[SCAN] monoclinic Cd3TeSSe (Cm, No. 8): direction-averaged hole mass mh (harmonic mean) = 0.255 m0
[DFT (PBE)] cubic Hf-Rh compound HfRh3(111) (Pm-3m, No. 221), thickness t = 6.8 Å: γ_surf = 2.15 J/m2
[WC] trigonal Ti3CN2 (P-3m1, No. 164): mean density of states in a window of roughly ±0.4 eV centred on EF = 0.366 states/eV per atom
[HSE06 hybrid DFT] GeBiScTe4, neutral Sc vacancy (VSc) in a sheet, calculated in a cell of 28 atoms (remark: doubtful: the cell, or its vacuum, may be too small for this result): calculated maximum bandgap in the neighbourhood of the Fermi energy = 0.644 eV, calculated E_gap (HOMO-LUMO) = 0.637 eV, net spin magnetization integrated over the cell = 1 μB, highest spin moment of any atom = 0.387 μB
[DFT (PBE)] hexagonal CaFI(11-20) (P6_3/mmc, No. 194), thickness t = 5.5 Å: E_vac − E_CBM = 2.05 eV
[PBE+D3(BJ)] CdZnCl4 (C2/m), sheet, 2 layers: IP = 7.82 eV
[DFT (PBE)] monoclinic Ge2Sb2Te5 (GST225) (Cm, No. 8), (010) surface plane, thickness t = 6.1 Å: calculated Eg (direct) = 0.764 eV [experiment: bulk Ge2Sb2Te5 (alloy, P-3m1): optical gap = 0.5 eV (optical absorption edge)]
[rev-vdW-DF2] monoclinic Hf2SSe3 (Pm, No. 6), ultrathin sheet, 1-layer: direction-averaged hole mass mh (harmonic mean) = 0.186 m0
[PET-OMat-S (machine-learned potential)] monoclinic AlTi4Si4Ge3 (C2, No. 5): bulk modulus = 120 GPa
[revTPSS] cubic Laves phase Al2Ca, neutral Al vacancy (VAl), calculated in a cell of 24 atoms: mean density of states in a window of roughly ±0.4 eV centred on EF = 0.494 states/eV per atom
[HSE06@PBE] rhombohedral sodium bismuth selenide (NaBiSe2) (R3m, No. 160), (11-20) surface plane, thickness t = 7.4 Å: calculated Eg (direct) = 2.159 eV
[HSE06@PBE] SiGeN2O (P21), (100) surface, 14.3 Å film: IP = 7.73 eV
[HSE06@PBE] α-germanium(II) telluride (R3m, No. 160): calculated E_gap = 0.83 eV [experiment: optical gap = 0.8 eV (crystalline, approximate absorption edge, probably Burstein-shifted above the true gap)]
[DFT (PBEsol)] K2BiSbTe4 (C2/m): min. internuclear distance = 3.068 Å
[DFT-LDA] trigonal TiSiC2 (P3m1, No. 156), Sb incorporated on the Si sublattice (SbSi) (site 1 of 2), 1 of 8 replaced: calculated maximum bandgap in the neighbourhood of the Fermi energy = 0.966 eV, calculated E_gap (HOMO-LUMO) = 0.000 eV
[DFT (PBE)] rhombohedral Co-Pd compound Co5Pd2 (R-3m, No. 166), Ni incorporated on the Co sublattice (NiCo) (site 1 of 3), with 20% nickel: mean density of states in a window of roughly ±0.4 eV centred on EF = 1.160 states/eV per atom, spin polarisation near the Fermi level = -68.76 %, net spin magnetization integrated over the cell = 8.404 μB, highest spin moment of any atom = 1.883 μB